First-principles data

crystal  space group  lab value  theory  remark  result
Al2PdIrNi2Ti2  No. 115  -  r²SCAN  -  titanium 3d density of states at the Fermi energy per eV per titanium atom 0.93; nickel 3d density of states at the Fermi energy per eV per nickel atom 0.90; iridium 5d density of states at the Fermi energy per eV per iridium atom 0.48; palladium 4d density of states at the Fermi energy per eV per palladium atom 0.31; aluminum 3p density of states at the Fermi energy per eV per aluminum atom 0.29
LaRhAu2  I4/mmm  -  HSE  -  calculated E_gap 0.00 eV
Ba2Pd2Al3 intermetallic  No. 12  -  r²SCAN  -  real permittivity ε′ at 633 nm -3.5; ε_2 at 633 nm 12
C12H4Cl4S4  P21/c  volume 14.94 Å³/atom (123 K, diffraction)  r2SCAN+rVV10  -  average volume per atom 14.4 Å³/atom
BaAu2Zn6 intermetallic  No. 123  -  r²SCAN  -  ⟨V_Bader⟩(Ba) 25.1 Å3; ⟨V_Bader⟩(Au) 26.1 Å3; ⟨V_Bader⟩(Zn) 15.5 Å3
zirconium selenide (Zr2Se3)  No. 15  -  r²SCAN  -  bulk modulus B 79 GPa
Sr2MgCu3Sn4 intermetallic  No. 115  -  r²SCAN  -  worst-axis resistivity scaling figure of merit ρ_0 × λ 30.5 ×10⁻¹⁶ Ω m²
CdAg4Si2S7  No. 9  -  r²SCAN  -  mean Bader charge on silver atoms 0.45 e; mean Bader charge on cadmium atoms 0.97 e; mean Bader charge on silicon atoms 2.66 e; mean Bader charge on sulfur atoms -1.16 e
orthorhombic CrDyO3  -  optical gap 3.28 eV (from a Tauc plot for a direct gap, at an unstated temperature, by diffuse reflectance, on a powder)  HSE  4f levels left out  calculated smallest valence-to-conduction band separation at the same k-point 4.50 eV
C18H11BrN3O4Re  P-1  -  r2SCAN+rVV10  -  formation energy from the elements -0.22 eV atom⁻¹
magnesium gallium sulfide (Mg3Ga2S6)  No. 146  -  HSE  -  calculated smallest valence-to-conduction band separation at the same k-point 3.21 eV; calculated E_g^SOC 3.21 eV
praseodymium yttrium copper oxide (PrYCu2O4)  No. 164  -  HSE  4f levels left out  calculated E_gap 3.82 eV